HSE06 gives KNbO3 (Pm-3m) a lattice constant a of 3.980 Å, a density of 4.741 g/cm³, a mean distance to the nearest neighbour of 2.155 Å, a shortest distance from O to its first shell of neighbours of 1.990 Å and a longest distance from O to its first shell of neighbours of 1.990 Å. As measured, it has a = 4.02 Å (E2_1 (perovskite type), listed as cubic, diffraction) and a density of 4.634 g/cm³ (cubic perovskite, calculated from crystal structure). SCAN+rVV10 predicts that TaVCo2 (P21/m) has a calculated band gap of 0.00 eV. LDA gives CdAg$_{2}$GeTe$_{4}$ (I-42m) (remark: doubtful: it includes the strain energy of another functional's geometry) an energy of formation of -0.07 eV/atom. PBEsol+DMFT gives Cu$_{3}$Pd$_{2}$Co$_{2}$ (Imm2) (+1% uniaxial strain along [100]) a calculated band gap of 0.00 eV. GLLB-SC gives Be$_{3}$Pb$_{3}$S$_{2}$Se$_{4}$ (Cm) (+0.75% uniaxial strain along [010]) a hole mass (harmonic mean over directions) of 0.675 m_e. PET-OMat-S (machine-learned potential) gives MoZrHfS$_{6}$ (P-31m) (remark: doubtful: it includes the strain energy of another functional's geometry) an energy of formation of -1.17 eV/atom. LDA predicts that Cd$_{2}$MgSSe$_{2}$ (P3m1) (remark: doubtful: it includes the strain energy of another functional's geometry) has an energy of formation of -0.77 eV/atom. PET-MAD-S 1.6 (machine-learned potential) gives AuIn2 (Pnma) a volume of 22.5 Å³/atom. In experiments on AuIn2 (Fm-3m), the volume is 22.91 Å³/atom (diffraction).